Compound	Space group	System	Theory	Result	expt.
tetragonal Rb2PtH2 (rubidium platinum hydride)	I4/mmm	-	r²SCAN	calculated density 5.26 g/cm^3; cohesive energy per atom 2.73 eV/atom	-
tetragonal Co2ReO6 (cobalt rhenium oxide)	P42/mnm	-	r²SCAN	largest atom-resolved magnetic moment 0.41 μ_B; μ_0M 0.00 T; energy by which FM order is favored over the best competing order -2 meV per magnetic atom	-
triclinic Ga2Be3B2S9	P1	-	derived from the RPA on formation and cohesion (on PBEsol's orbitals)	ΔE_f per S atom (RPA) -1.58 eV	-
rhombohedral Ba3IrC3N3	R-3c	-	r²SCAN	magnetization M 0.0 μ_B/atom	-
tetragonal CoGa2Se4 (cobalt gallium selenide)	I-4	double counting: following, kelvin: 600	PBEsol+DMFT at 600 K	magnetic-ion share of the DOS at whichever edge of that gap has the smaller share 40 %	-
monoclinic La2Lu2IrAu3 intermetallic	Pm	-	r²SCAN	computed energy band gap 0.0 eV	-
alpha-LiNH2	I-4	-	HSE	volume 8 Å³ per atom	volume 8.13 Å³/atom (diffraction)
BaTiF5	Imma	-	GGA-PBEsol	bandwidth W of the frontier d manifold 0.76 eV; largest hopping integral in the frontier d bands 0.184 eV; energy spread of the frontier d-orbital levels 0.16 eV	-
tetragonal YBeB3 (yttrium beryllium boride)	P4/mbm	-	r²SCAN	volume 11 Å³ per atom	-
monoclinic Rb2ReO4 (rubidium rhenium oxide)	C2/m	-	r²SCAN	volume 20 Å³ per atom	-
orthorhombic ThTaB4 (thorium tantalum boride)	Cmmm	-	r²SCAN	volume 12 Å³ per atom	-
tetragonal Li5Nd3C2 (lithium neodymium carbide)	P4/mmm	compare: mixture	RPBE against the same mixture	E_RPBE(compound) − E_RPBE(competing-phase mixture) 20 meV atom⁻¹	-